Calculated properties

alpha-Ga2O3 | an independent-particle absorption spectrum (r²SCAN, shifted to HSE06's gap) | computed blueshift of the optical absorption onset from the electronic band gap 0.25 eV | refractive-index anisotropy at 589 nm 0.028 | n at 589 nm 1.94 [experimental value: Ga2O3 (R-3c): refractive index 2.01 (film, 269 nm, at 633 nm, spectroscopic ellipsometry)]
CuPt-ordered InGaP2 (R3m), gap: HSE06, wavelength: 589, thickness: 500 | an independent-particle absorption spectrum (r²SCAN, shifted to HSE06's gap) | computed blueshift of the optical absorption onset from the electronic band gap 0.21 eV | n at 589 nm 3.30 | refractive-index anisotropy at 589 nm 0.062
CuAl3As2Se2 (P-4m2, tetragonal), gap: HSE06, wavelength: 1550, thickness: 500 | an independent-particle absorption spectrum (r²SCAN, shifted to HSE06's gap) | computed blueshift of the optical absorption onset from the electronic band gap 0.21 eV | n at 1550 nm 2.68 | refractive-index anisotropy at 1550 nm 0.040
LuAM (Lu4Al2O9), gap: HSE06, wavelength: 589, thickness: 500 | an independent-particle absorption spectrum (r²SCAN, shifted to HSE06's gap) | computed blueshift of the optical absorption onset from the electronic band gap 0.06 eV | n at 589 nm 1.86 | refractive-index anisotropy at 589 nm 0.022
double perovskite NiMnSc2O6, gap: own, wavelength: 413, thickness: 200 | r²SCAN+U | computed blueshift of the optical absorption onset from the electronic band gap 0.19 eV | n at 413 nm 2.48 | refractive-index anisotropy at 413 nm 0.347
2H-WTe2 (P63/mmc) | an independent-particle absorption spectrum (r²SCAN, shifted to HSE06's gap) | computed blueshift of the optical absorption onset from the electronic band gap 0.26 eV | refractive-index anisotropy at 589 nm 0.876 | n at 589 nm 4.48
La3YO6 (Ia-3), gap: HSE06, wavelength: 589, thickness: 500 | an independent-particle absorption spectrum (r²SCAN, shifted to HSE06's gap) | computed blueshift of the optical absorption onset from the electronic band gap 0.44 eV | n at 589 nm 1.97 | refractive-index anisotropy at 589 nm 0.000
monoclinic Cu2GeS3 (Cc), gap: own, wavelength: 589, thickness: 500 | r2SCAN | computed blueshift of the optical absorption onset from the electronic band gap 0.07 eV | computed Kane energy at the minimum direct band gap 1.25 eV | n at 589 nm 3.31 | refractive-index anisotropy at 589 nm 0.312
BaY2Te4 (Pnma, orthorhombic), gap: HSE06, wavelength: 750, thickness: 500 | an independent-particle absorption spectrum (r²SCAN, shifted to HSE06's gap) | computed blueshift of the optical absorption onset from the electronic band gap 0.72 eV | n at 750 nm 2.91 | refractive-index anisotropy at 750 nm 0.083
Ag2SiS3 (P2_1/c, monoclinic) | an independent-particle absorption spectrum (r²SCAN+rVV10, shifted to HSE06's gap) | computed blueshift of the optical absorption onset from the electronic band gap 0.40 eV | refractive-index anisotropy at 589 nm 0.063 | n at 589 nm 2.56
Ga2SiTe (I-42d, tetragonal), gap: HSE06, wavelength: 2000, thickness: 500 | an independent-particle absorption spectrum (r²SCAN, shifted to HSE06's gap) | computed blueshift of the optical absorption onset from the electronic band gap 0.31 eV | n at 2000 nm 3.44 | refractive-index anisotropy at 2000 nm 0.034
wurtzite-kesterite Ag2ZnSiS4, gap: HSE06, wavelength: 589, thickness: 500 | an independent-particle absorption spectrum (r²SCAN+rVV10, shifted to HSE06's gap) | computed blueshift of the optical absorption onset from the electronic band gap 0.20 eV | n at 589 nm 2.49 | refractive-index anisotropy at 589 nm 0.059
SrTa6O16 (Cm, monoclinic), gap: own, wavelength: 589, thickness: 500 | r2SCAN | computed blueshift of the optical absorption onset from the electronic band gap 0.78 eV | computed Kane energy at the minimum direct band gap 0.02 eV | n at 589 nm 2.20 | refractive-index anisotropy at 589 nm 0.235
chalcopyrite CdGeP2 (I-42d, tetragonal) | an independent-particle absorption spectrum (r²SCAN, shifted to HSE06's gap) | computed blueshift of the optical absorption onset from the electronic band gap 0.21 eV
ScGaO3 (C2/m, monoclinic) | an independent-particle absorption spectrum (r²SCAN, shifted to HSE06's gap) | computed blueshift of the optical absorption onset from the electronic band gap 0.06 eV | refractive-index anisotropy at 589 nm 0.069 | n at 589 nm 1.92
layered LiNbO2, gap: HSE06, wavelength: 800, thickness: 500 | an independent-particle absorption spectrum (r²SCAN, shifted to HSE06's gap) | computed blueshift of the optical absorption onset from the electronic band gap 0.00 eV | n at 800 nm 2.91 | refractive-index anisotropy at 800 nm 1.110
ScGaN2 (Pmc21), gap: HSE06, wavelength: 589, thickness: 500 | an independent-particle absorption spectrum (r²SCAN, shifted to HSE06's gap) | computed blueshift of the optical absorption onset from the electronic band gap 0.19 eV | n at 589 nm 2.44 | refractive-index anisotropy at 589 nm 0.035
Ag2BeSiTe4 (I-42m, tetragonal), gap: HSE06, wavelength: 589, thickness: 500 | an independent-particle absorption spectrum (r²SCAN, shifted to HSE06's gap) | computed blueshift of the optical absorption onset from the electronic band gap 0.19 eV | n at 589 nm 3.09 | refractive-index anisotropy at 589 nm 0.570
TiSnO4 (Cmmm) | an independent-particle absorption spectrum (r²SCAN, shifted to HSE06's gap) | computed blueshift of the optical absorption onset from the electronic band gap 0.70 eV | refractive-index anisotropy at 589 nm 0.209 | n at 589 nm 2.23
Ca3Ga2O6 (P21), gap: HSE06, wavelength: 205, thickness: 500 | an independent-particle absorption spectrum (r²SCAN, shifted to HSE06's gap) | computed blueshift of the optical absorption onset from the electronic band gap 0.25 eV | n at 205 nm 2.05 | refractive-index anisotropy at 205 nm 0.110
wolframite-type InTaO4, gap: HSE06, wavelength: 589, thickness: 500 | an independent-particle absorption spectrum (r²SCAN, shifted to HSE06's gap) | computed blueshift of the optical absorption onset from the electronic band gap 0.21 eV | n at 589 nm 2.10 | refractive-index anisotropy at 589 nm 0.067
AlTa2O6 (P4_2/mnm, tetragonal), gap: HSE06, wavelength: 589, thickness: 500 | an independent-particle absorption spectrum (r²SCAN, shifted to HSE06's gap) | computed blueshift of the optical absorption onset from the electronic band gap 0.07 eV | n at 589 nm 1.88 | refractive-index anisotropy at 589 nm 0.138
GaAlN2 (Pmc21) | an independent-particle absorption spectrum (r²SCAN, shifted to HSE06's gap) | computed blueshift of the optical absorption onset from the electronic band gap 0.02 eV | refractive-index anisotropy at 589 nm 0.034 | n at 589 nm 2.15
CaTi2SnO6 (Pmn2_1, orthorhombic), gap: G0W0, wavelength: 633, thickness: 500 | an independent-particle absorption spectrum (r²SCAN, shifted to G0W0's gap) | computed blueshift of the optical absorption onset from the electronic band gap 0.54 eV | n at 633 nm 2.41 | refractive-index anisotropy at 633 nm 0.155